Computed values

Formula  Symmetry  Case  Method  Remark  Result  experiment
Nb4GaC2  Cmcm  dilute Ag solute  r2SCAN  -  solution enthalpy ΔH_sol of silver 1.37 eV; Ag solution enthalpy at saturation 1.37 eV; Ag impurity relaxation volume Ω_rel 4.0 Å³  -
Cu2CdSiTe2S2  C2  -  derived from HSE06, and from the study of doping limits (r2SCAN, against HSE06's band edges)  -  energy difference between the n-type and p-type doping limits 0.74 eV  -
HoZr3Ir2  Pmc2_1  -  r2SCAN  -  shear modulus 34 GPa; modulus of elasticity 94 GPa  -
alpha-Cs2MoO4  Pnma  -  HSE06  -  calculated smallest valence-to-conduction band separation at the same k-point 6.19 eV  -
Gd7Ni8SbO16  C2/m  -  HSE06  the magnetic order is undecided  net spin moment 1.28 μ_B/atom  -
ScVB4  P6/mmm  (10-12) surface  r2SCAN  -  work function φ 4.17 eV  -
LiPt3B (11-20)  P-62m  -  RPBE  -  H adsorption energy (RPBE) -0.65 eV; S adsorption energy (RPBE) -1.675 eV; difference in energy of adsorption (H minus S) at the GGA-RPBE level 1.03 eV  -
Ca3Sc(BO3)3  R-3  -  r2SCAN  -  incompressibility 47 GPa  -
HgGeSe  P2_1/m  -  r2SCAN+rVV10  -  E_f -0.10 eV per atom  -
MgGaAl  I41/amd  (001) surface  r2SCAN  -  γ_surf 0.53 J/m²  -
Y3IrGa3Ge2  P-62m  -  r2SCAN  -  ρ 7.66 g/cc; energy relative to competing phases -30 meV per atom; E_coh 4.87 eV per atom; total density of states (TDOS) at E_F 0.22 per eV per atom  -
potassium silver carbonate (KAgCO3)  Ibca  -  the study of doping limits (r2SCAN, against HSE06's band edges)  -  n-type pinning energy below the CBM 1.45 eV; VBM-referenced Fermi energy at the hole-doping limit -0.31 eV  -
CdZn15Ge16O48  R3  -  r2SCANh  -  mean atomic volume 9.9 A^3/atom  -
Sr2MnTiO5  Ima2  -  r2SCAN+U  -  calculated smallest valence-to-conduction band separation at the same k-point 1.24 eV  -
Rh6CuIn5 (100)  Cmmm  -  r2SCAN  -  work function φ 4.60 eV  -
In3Mo15Se19  P2_1/m  -  r2SCAN  -  incompressibility 43 GPa  -
InSbTe2  R3m  -  r2SCAN+rVV10  -  ρ 6.24 g/cc; energy relative to competing phases 135 meV per atom; E_coh 2.77 eV per atom; total density of states (TDOS) at E_F 0.05 per eV per atom  -
brookite (titanium dioxide)  -  -  r2SCANh  -  E_f -3.36 eV per atom  formation enthalpy -941.8 kJ/mol (brookite, 298 K)
Th2Re2Si2C (20-1)  C2/m  -  r2SCAN  -  γ_surf 1.43 J/m²  -
PbTiTeO6  P-31c  -  DD-r2SCANH with spin-orbit coupling  -  bandgap difference (lowest direct − fundamental, DD-r2SCANH) 0.00 eV  -
W3GaAl3Ge2 (13-1)  C2  -  r2SCAN  -  γ_surf 1.92 J/m²  -
AgAlTeS (110)  Cc  -  HSE06, as a correction to r2SCAN+rVV10  -  HSE06 E_vac − E_VBM at the most stable surface 5.99 eV; electron affinity χ calculated with HSE06 3.56 eV  -
KPt6TlB2 (10-11)  P6/mmm  -  r2SCAN+rVV10  -  work function φ 3.29 eV  -
Mn7Sb10O18Br8  P-1  -  r2SCAN+U+rVV10  -  mean atomic volume 19.3 A^3/atom  volume 19.50 Å³/atom (293 K, diffraction)
NaTmTe2  R-3m  -  the Hubbard-I limit (on PBEsol, with multiplets scaled to measurement)  -  f-ion oxidation state (Hubbard-I) 3; Hubbard-I charge-transfer energy Δ_CT (filled bands → f shell) 2.2 eV  -
Ni3Sb  Pm-3m  -  r2SCAN  -  shear modulus 71 GPa; modulus of elasticity 190 GPa  -
Eu5Pt2  C2/c  -  r2SCAN  -  ρ 8.83 g/cc; energy relative to competing phases -4 meV per atom; E_coh 3.92 eV per atom; total density of states (TDOS) at E_F 0.77 per eV per atom  -
TbB  R-3m  -  r2SCAN+D4  4f moments left out; the magnetic order is undecided  net spin moment 0.04 μ_B/atom  -
In2Bi  P6_3/mmc  -  LDA  -  shear modulus 9 GPa; modulus of elasticity 27 GPa  -
Hf3Te4  C2/m  -  r2SCAN+rVV10  -  ρ 9.45 g/cc; energy relative to competing phases 21 meV per atom; E_coh 5.16 eV per atom; total density of states (TDOS) at E_F 0.41 per eV per atom  -
BaCu2O2  I41/amd  -  a search for surface states (r2SCAN)  -  calculated extent of unoccupied surface states into the band gap 0.23 eV; calculated energy by which filled surface states extend into the bandgap 0.03 eV; calculated energy range of the band gap covered by surface states 0.26 eV  -
Ba3Sc4O9  R-3  -  r2SCAN  -  self-trapped electron level depth 1.22 eV; self-trapping energy E_ST for electrons 0.34 eV; Sc-site electron polaron level below the conduction band edge 1.22 eV  -